r²SCAN+rVV10 gives SnTe (Cmcm) a formation energy of -0.3 eV per atom. In experiments on SnTe (Fm-3m), the formation enthalpy is -15.04 kcal/mol.
DFT (r2SCAN) gives tongbaite (Cr3C2) a formation energy of 0.0 eV per atom. In the lab, it shows a formation enthalpy of -85.4 kJ/mol (298 K).
DFT (r2SCAN) gives trigonal BaSi2 (P-3m1) a formation energy of -0.4 eV per atom. In the lab, BaSi2 (Pnma) shows a formation enthalpy of -140 kJ/mol, or -0.484 eV/atom (powder, Knudsen effusion vapour pressures).
DFT (r2SCAN) gives Cs2GaAlSe3S (C2/c) a formation energy of -1.3 eV per atom.
r²SCAN+rVV10 gives Ca2CdO3 (P-3m1) a formation energy of -2.6 eV per atom.
B3LYP gives Ba4WO7 (P2_1) a formation energy of -2.9 eV per atom.
DFT (r2SCAN) predicts that Cu2HfSi2S6 (C2) has a formation energy of -0.8 eV per atom.
r²SCAN+U gives Na3CuF6 (Ia-3) a formation energy of -2.5 eV per atom.
r²SCAN+U gives V3(BO3)2 (Pnnm) a formation energy of -2.4 eV per atom.
hybrid DFT (HSE06) gives ordered Sn0.5Si0.5O2 (I4_1/amd) a formation energy of -2.1 eV per atom.
r²SCANh predicts that Sr5Ge2Te2 (Cmce) has a formation energy of -1.3 eV per atom.
DFT (r2SCAN) predicts that Pt2GaP (Pmn21) has a formation energy of -0.6 eV per atom.
DFT (r2SCAN) predicts that Cu2NiGe (P4/mmm) has a formation energy of -0.1 eV per atom.
DFT (r2SCAN) predicts that VFe3B4 (Pmm2) has a formation energy of -0.4 eV per atom.
DFT (PBEsol) gives Sc3SnB5 (P-6m2) a formation energy of -0.8 eV per atom.
DFT (r2SCAN) gives Nd3PmPa4O16 (P-4m2) a formation energy of -3.9 eV per atom.
DFT (r2SCAN) predicts that ZrMnGe (P63mc) has a formation energy of -0.5 eV per atom.
hybrid DFT (HSE06) gives ZnSiN2 (I-42d) a formation energy of -0.9 eV per atom.
DFT (r2SCAN) gives WOs2Ir (Cmcm) a formation energy of -0.2 eV per atom.
DFT (r2SCAN) gives ZnO (F-43m) a formation energy of -1.6 eV per atom. Experiment gives ZnO (zincite, P63mc) a formation enthalpy of -348.3 kJ/mol (298 K).
hybrid DFT (HSE06) gives SrMgBeN2 (P-1) a formation energy of -0.8 eV per atom.
DFT (r2SCAN) gives Hf2Co3Ga (P6_3/mmc) a formation energy of -0.4 eV per atom.
DFT (r2SCAN) gives YBe2 (P6/mmm) a formation energy of 0.0 eV per atom.
DFT (r2SCAN) predicts that Ag2MgSn3Se4S4 (C2/m) has a formation energy of -0.6 eV per atom.
r²SCAN+U predicts that Cs4Fe5Ge4Si3O24 (P-1) has a formation energy of -2.1 eV per atom.
DFT (r2SCAN) predicts that Hf11Sn2N10 (P-3m1) has a formation energy of -1.7 eV per atom.
DFT (r2SCAN) gives Hf2ZrSn2N2 (P6_3/mmc) a formation energy of -1.1 eV per atom.
PBE0 predicts that Al24Ge5TcO48 (P2/m) has a formation energy of -2.8 eV per atom.
r²SCAN+rVV10 predicts that Li2BaMg2GeTe2 (R-3m) has a formation energy of -1.0 eV per atom.
r²SCAN+rVV10 gives Ca7AgCu6O12Cl4 (P1) a formation energy of -1.9 eV per atom.
DFT (r2SCAN) predicts that Ti16N15 (P4/mmm) has a formation energy of -1.9 eV per atom.
r²SCAN+rVV10 predicts that InGa5Sb29 (P3m1) has a formation energy of 0.0 eV per atom.